According to HSEsol, CAl₄Cl₆O (space group R3m) has a calculated lowest direct band-gap energy E_dir of 3.298 eV.

According to PET-OMat-S (machine-learned potential), MoCr4Zn (space group F-43m) has a bulk modulus K of 214 GPa.

At the HISS level, SrCa₃Pt₂Pd (space group R3̄m) (R3̄m ordered phase, 50% dissimilar pairs) shows a D(E) averaged from about 0.4 eV below to about 0.4 eV above EF of 0.267 states/eV per atom.

According to DFT (PBEsol), CuAl₃ (space group Pm3̄m) has a D(E) averaged from about 0.2 eV below to about 0.2 eV above EF of 0.368 states/eV per atom and a ⟨vF⟩ of 12.18 10⁵ m/s.

At the PET-OMat-S (machine-learned potential) level, MoMg₆ (space group Fm3̄m) shows a formation energy per atom of 0.23 eV/atom.

At the HSE06 hybrid DFT level, HfIr₆Ge₆ (space group P6/mmm) (remark: doubtful: it includes the strain energy of another functional's geometry) shows a formation energy per atom of -0.37 eV/atom.

At the r2SCAN meta-GGA level, Ag₂Ni (space group P3̄m1) (using the Pt₂Ni cell parameters) shows a nearest-neighbor distance averaged over all atoms of 2.618 Å and a mean distance between the silver site and the 12 closest atoms of 2.736 Å.

According to PET-OMat-S (machine-learned potential), Pt₂Cu₃Ga₂ (space group R3m) has an average volume per atom of 14.2 Å³/atom.

According to HSEsol, Pt₄AuNi₅ (space group P4/mmm) has a D(E) averaged from about 0.2 eV below to about 0.2 eV above EF of 0.336 states/eV per atom, a spin polarization near the Fermi level of -39.33 % and a maximum spin magnetic moment on a single atom of 1.228 μB.

At the r2SCAN meta-GGA level, TiCuNi₃Al (space group Amm2) shows a calculated band gap of 0.00 eV.

According to TASK, In₄Ga₃AlSb₈ (space group P4̄m2) has an E_onset (α = 10 μm⁻¹) of 1.819 eV, a 589 nm reflectivity of 36.88 %, a n(589 nm) of 3.952 and an extinction coefficient at 193 nm of 2.413.

At the PET-OMat-S (machine-learned potential) level, VPd₅As (space group P4/mmm) shows a formation energy per atom of -0.32 eV/atom.

According to MACE-MPA-0 (machine-learned potential), NbCo₃Al₂ (space group P4/mmm) (remark: without LO-TO splitting) has a highest phonon wavenumber at q = 0 (without LO–TO splitting) of 346 cm^-1.

According to DFT (PBEsol), CaScIrPt (space group Amm2) (remark: doubtful) has a D(E) averaged from about 0.2 eV below to about 0.2 eV above EF of 0.390 states/eV per atom and a ⟨vF⟩ of 4.645 10⁵ m/s.

At the GW (G₀W₀@r2SCAN) level, Cu₄ZrSnS₆ (space group Cm) shows a calculated band gap of 0.48 eV.

According to DFT (PBEsol), Mn₄Co₃Pd (space group P4/mmm) has a mass density of 8.744 g/cm3, a nearest-neighbor distance averaged over all atoms of 2.474 Å, a length of lattice vector a of 2.862 Å, a unit cell dimension c of 11.66 Å and a mean distance between the palladium site and the 8 closest atoms of 2.628 Å.

At the HSE06 hybrid DFT level, BiV₂F₉ (space group P321) shows a maximum spin magnetic moment on a single atom of 1.874 μB.

According to r2SCAN meta-GGA, CaMnWO₆ (space group P312) has a bulk modulus K of 119 GPa.

At the HSE06 hybrid DFT level, disilicon dinitride oxide (Si₂N₂O) (space group Cmc2₁) (shear strain of +3.6% between the [100] and [001] directions) shows a calculated band gap of 6.60 eV.

As measured, unstrained GaAs (sphalerite, F-43m) has a band gap of 1.43 eV (at Γ). According to LDA+SOC, 2H-gallium arsenide (biaxially strained by +3% in the (112̄0) plane) (remark: doubtful: the gap is so narrow that the bands may be crossed or inverted) has a calculated lowest direct band-gap energy E_dir of 0.082 eV.

According to DFT (PBEsol), Au₂Sn₃ (space group P6₃/mmc) has an average volume per atom of 23.8 Å³/atom.

At the SOGGA level, Ba₂IrCuGa₄ (space group Amm2) shows a calculated band gap of 0.00 eV.

Experimentally, In2O3 (cubic bixbyite, Ia-3) at ambient pressure has a band gap of 2.7 eV (single crystal, photoemission). According to r2SCAN meta-GGA, indium(III) oxide (In₂O₃) (space group C2/m) (P = 2 GPa) has a calculated lowest direct band-gap energy E_dir of 1.354 eV.

When PbO (P4/nmm) is measured, the smallest direct gap is 2.84 eV (300 K, optical absorption). At the rev-vdW-DF2 level, alpha-PbO (space group P4/nmm) shows a calculated lowest direct band-gap energy E_dir of 2.188 eV.